BEEF-vdW gives Cs2YScSe4 (P-3m1) an average volume per atom of 31.9 A^3/atom.
r²SCAN predicts that TiTaO4 (P2/c) has an average volume per atom of 11.2 A^3/atom.
MACE-MPA-0 (machine-learned potential) predicts that Cd2GeS4 (I-42m) has an average volume per atom of 26.1 A^3/atom.
PET-OMat-S (machine-learned potential) predicts that dimagnesium tricarbide (Pnnm) (at 6 GPa) has an average volume per atom of 12.1 A^3/atom.
r²SCAN gives V5CuCo4 (P4/mmm) an average volume per atom of 11.6 A^3/atom.
PBEsol gives MnFeNi4Ga2 (P4/mmm) (uniaxial [001] strain of +2%) an average volume per atom of 11.5 A^3/atom.
PBEsol predicts that MgCo2Sn (P4/mmm) has an average volume per atom of 13.7 A^3/atom.
r2SCAN+rVV10 gives Ge2BiO3 (C2/m) an average volume per atom of 16.8 A^3/atom.
HSEsol gives NaLuSe2 (R-3m) an average volume per atom of 24.1 A^3/atom.
As measured, CO2 (Pa-3) at ambient pressure has a volume of 14.82 Å³/atom (150 K, diffraction). vdW-DF3-opt1 gives carbon dioxide (P4_2/mnm) (at 2 GPa) an average volume per atom of 11.8 A^3/atom.
r²SCAN predicts that K2AuCuSe2 (C2/m) (biaxially strained by +1.5% in the (010) plane) has an average volume per atom of 31.8 A^3/atom.
r²SCAN predicts that Fr4HgP2 (R-3m) has an average volume per atom of 47.4 A^3/atom.
r²SCAN gives BaZnPb2 (I4/mmm) an average volume per atom of 30.1 A^3/atom.
HSE06 gives Sc3Pd2Al3Ga (P-6) an average volume per atom of 17.8 A^3/atom.
In the lab, unstrained CuCr2Se4 (Fd-3m) shows a volume of 19.72 Å³/atom (293 K, diffraction). PET-OMat-S (machine-learned potential) gives CuCr2Se4 (Fd-3m) (-0.75% uniaxial strain along [111]) an average volume per atom of 20.0 A^3/atom.
SCAN predicts that Ag4SiCSe6 (Pm) has an average volume per atom of 23.3 A^3/atom.
In the lab, USi3 (Pm-3m) shows a volume of 16.36 Å³/atom (diffraction). LDA+SOC gives uranium trisilicide (Pm-3m) an average volume per atom of 15.6 A^3/atom.
HISS gives CrIr2 (C2/m) an average volume per atom of 12.9 A^3/atom.
PBEsol predicts that ScAuAl (P-62c) has an average volume per atom of 18.1 A^3/atom.
PET-OMAD-S (machine-learned potential) gives MoWPt4Si6 (Pm) an average volume per atom of 14.6 A^3/atom.
MACE-MPA-0 (machine-learned potential) predicts that Li5IrO4 (C2/m) has an average volume per atom of 10.6 A^3/atom.
PET-MAD-S 1.6 (machine-learned potential) gives HfZr2Ag (P4/mmm) (biaxially strained by -2% in the (110) plane) an average volume per atom of 21.3 A^3/atom.
LDA predicts that tungsten diarsenide (C2/m) (biaxially strained by +1.2% in the (100) plane) has an average volume per atom of 16.6 A^3/atom.
PBEsol gives Heusler CrNi2Al an average volume per atom of 11.7 A^3/atom.
PBEsol predicts that Y2RuZnC (P4/mmm) (biaxially strained by -1% in the (100) plane) has an average volume per atom of 18.1 A^3/atom.
SevenNet-0 (machine-learned potential) predicts that Ir2Sn2SeS (Pc) (biaxially strained by +1.2% in the (010) plane) has an average volume per atom of 20.2 A^3/atom.
PBEsol gives ordered ScAs0.5Sb0.5 (Fd-3m) an average volume per atom of 22.1 A^3/atom.
HSE06 gives TiNbPt14 (P-1) an average volume per atom of 15.2 A^3/atom.
WC predicts that Ba2CdSb2 (Cmc2_1) has an average volume per atom of 36.3 A^3/atom.
PET-OMat-S (machine-learned potential) gives Cr8Al (I4/mmm) (uniaxial [001] strain of -0.5%) an average volume per atom of 11.8 A^3/atom.
r2SCAN-L predicts that Mg6PbO8 (Fm-3m) has an average volume per atom of 10.6 A^3/atom.
PBEsol gives Ca2TiSnPN3 (Pm) (biaxially strained by +1.2% in the (001) plane) an average volume per atom of 14.8 A^3/atom.